Computed values

In experiments on GaP0.5As0.5 (alloy, F-43m), the band gap is 2.0 eV (300 K). With GW (G0W0 from PBE), we obtain for CuAu-ordered GaP0.5As0.5 a theoretical energy band gap of 1.65 eV. With r²SCAN, we obtain for HfCo3B2 (P6/mmm, #191) a theoretical energy band gap of 0.00 eV. Experimentally, MoP (WC-type hexagonal, P-6m2) has a bulk modulus of 213 GPa (powder, 300 K, high-pressure synchrotron XRD). With GGA-PBEsol, we obtain for MoP (I41md, #109) an incompressibility of 239 GPa. Calculations on cubic PbZrO3 with GGA-PBEsol yield a CBM effective mass of 0.27 m_0. With GGA-PBEsol, we obtain for Ba2SrSn3O9 (P4/mmm, #123) a CBM effective mass of 0.17 m_0. With GGA-PBEsol, we obtain for 1T-PdTe2 a softest optical mode frequency at q = 0 (negative if unstable) of 81.04 cm⁻¹. With r²SCAN, we obtain for a nanosheet of TaSe2 a work function Φ of 4.74 eV. Calculations on Ni2MnHg (Fm-3m, #225) with GGA-PBE yield a ΔH_f of 0.11 eV/atom. Calculations on InGaCuO4 (R3m) (-2% uniaxial strain along [0001]) with SevenNet-l3i5 (machine-learned potential) yield a volume per atom of 11.9 Å3/atom. Calculations on Sn6SSe2Te3 (C2/m) (+2% biaxial strain in the (001) plane) with GGA-PBEsol yield a longest center-to-vertex distance in the Se coordination polyhedron of 3.005 Å and an out-of-plane strain ε_⊥ for the (001) orientation of -2.254 %. Calculations on Pt2Mo-type MoNi2 with GGA-PBEsol yield a longest center-to-vertex distance in the Ni coordination polyhedron of 2.590 Å. With MACE-MPA-0 (machine-learned potential), we obtain for InGaAl2O6 (R3) (+1% biaxial strain in the (0001) plane) a strain-induced change in total energy of 2.749 meV/atom and an average in-plane stress (tensile positive) of 4.340 GPa.